In the lab, unstrained Y2O3 (bixbyite, Ia-3) shows a band gap of 5.5 eV. When A-type Y2O3 [P-3m1] (+1% biaxial strain in the (0001) plane) is calculated with rSCAN, the calculated E_g^dir is 5.056 eV.

When Ta2O5 (Amm2) is measured, the band gap is 4.0 eV (powder, diffuse reflectance). When Ta2O5 [I4/mmm] is calculated with LDA, the calculated E_g^dir is 1.531 eV.

Experiment gives unstrained ZnO (P63mc) a band gap of 3.2 eV (bulk). We ran GGA-PBEsol on rock-salt ZnO [Fm-3m] (+1% uniaxial strain along [110]) and found that its calculated E_g^dir is 2.127 eV.

We ran mBJ on SnGeSi10 [Cm, no. 8] and found that its calculated E_g^dir is 1.018 eV.

Measurements on unstrained Ga2O3 (α (corundum), R-3c) find a smallest direct gap of 5.3 eV. We ran WC on alpha-gallia ((0001) in-plane biaxial strain of +2.4%) and found that its calculated E_g^dir is 2.489 eV.

We ran HSE06 on AuBiBr4 [Cmmm, no. 65] and found that its calculated E_g^dir is 1.413 eV.

We ran GGA-PBEsol on La2ScAlO6 [P4/mmm] (at 4 GPa) and found that its calculated E_g^dir is 2.970 eV.

We ran GGA-PBEsol on Mg2TiSiO6 [R3, no. 146] and found that its calculated E_g^dir is 3.534 eV.

We ran HSE06 on HfTiS4 [P2/m, no. 10] and found that its calculated E_g^dir is 1.024 eV.

We ran GGA-PBEsol on NaAgH2O2 [P21212] (+3% uniaxial strain along [100], other dimensions held) and found that its calculated E_g^dir is 2.351 eV.

When Al4PAs3 [Amm2, no. 38] is calculated with GW (G₀W₀@PBE), the calculated E_g^dir is 2.017 eV.

When PbAl2ZrO6 [P4/mmm, no. 123] is calculated with HSE06@PBE, the calculated E_g^dir is 4.082 eV.